compound & space group & system & method & remark & result & lab value \\
\hline
AuNb$_3$ & Pm$\bar{3}$n & vanadium-on-Nb substitution, 8.33% V-doped & r2SCAN & - & length of lattice vector a 5.196 angstrom; ⟨d⟩ from the doped site to its 14 NNs 3.004 angstrom; relative variation of the volume per atom -1.206 % & - \\
CsKZnSn & P21/m & neutral Sn-on-Zn antisite, 32-atom cell, from the pure elements & HSE06 & - & formation enthalpy 0.49 eV & - \\
ordered Mg$_{0.5}$Cd$_{0.5}$S$_{0.5}$Te$_{0.5}$ & R3m & (11$\bar{2}$0) surface plane, 6.5 Å thick & r²SCAN+D3(BJ)-ATM & - & surface formation energy 0.46 J m-2 & - \\
Heusler AlNbRu$_2$ & - & Zr-on-Nb substitution ($\mathrm{Zr_{Nb}}$), sublattice concentration 1/8 & HSE06 & - & substitution energy E$_{sub}$ 0.01 eV & - \\
Pt$_2$RhRu$_5$ & P3m1 & (11$\bar{2}$0) surface plane, 6.8 Å thick & r²SCAN+SOC & - & density of states within about 0.2 eV of the Fermi energy 1.272 states/eV per atom & - \\
S$_{10}$Sn$_2$Ti$_2$Zr & P3m1 & P-on-S substitution ($\mathrm{P_{S}}$) (site 6 of 10), sublattice concentration 1/30 & r²SCAN+D3(BJ) & doubtful & total spin magnetic moment of the cell 1 Bohr magnetons; largest atomic spin magnetic moment 0.288 Bohr magnetons & - \\
Cl$_5$Cs$_2$Sc & P4/mmm & - & DD-RSH-CAM & - & theoretical largest energy gap near the Fermi level 7.589 eV; theoretical energy of the lowest unoccupied state relative to the highest occupied state 7.589 eV & - \\
Ga2Al5N7 & C2/m & (001) surface, 12.8 Å film & r²SCAN+D3(BJ)+SOC & - & surface formation energy 2.09 J m-2 & - \\
S$_2$Se$_2$SnZr & Pmn2$_1$ & 2D form, 1 monolayer & MS-B86bl & - & ionization potential 6.22 eV & - \\
AlBiNi$_2$Ti$_2$ & I$\bar{4}$2d & - & PBEsol & - & E$_{form}$ -0.44 eV per atom & - \\
Rh$_5$Zn & - & (101) surface slab, thickness ≈ 10 Å, indexed as {331} in the underlying cubic cell, Co substituted for the outermost Rh & PBEsol & - & mean distance to the closest neighbouring atom 2.524 angstrom; height difference Δz between the highest and lowest atoms 9.063 angstrom; distance from a substituted site to the nearest host atom in the film 2.416 angstrom & - \\
As$_3$Ga$_2$In$_4$P$_3$ & Pm & neutral Ga-on-In antisite ($\mathrm{Ga_{In}}$) (site 1 of 4), 24-atom cell, μ$_i$ = μ$_i$(pure element) & HSE06 & doubtful: it includes the strain energy of another functional's geometry & formation enthalpy -0.25 eV & - \\
BiSe$_4$Te & P$\bar{1}$ & 2D form, 3-layer-thick film & rVV10 & - & cleavage energy 0.49 J m-2 & - \\
Ag$_3$In$_6$Sr$_2$ & P$\bar{6}$2m & (10$\bar{1}$0) surface plane, 21.9 Å thick & r2SCAN & - & mean distance to the closest neighbouring atom 2.880 angstrom; film thickness t from the outermost nuclear positions 19.68 angstrom; smallest interatomic separation 2.660 angstrom & - \\
Co$_8$Cr$_3$Fe & Cm & - & PBEsol & - & Cr–neighbour distance averaged over the 12 closest atoms 2.429 angstrom; Fe–neighbour distance averaged over the 12 closest atoms 2.422 angstrom & - \\
thortveitite-type O$_7$Sc$_2$Si$_2$ & - & - & PBEsol & - & mean atomic volume 11.5 Å3/atom & volume 11.47 Å³/atom (diffraction) \\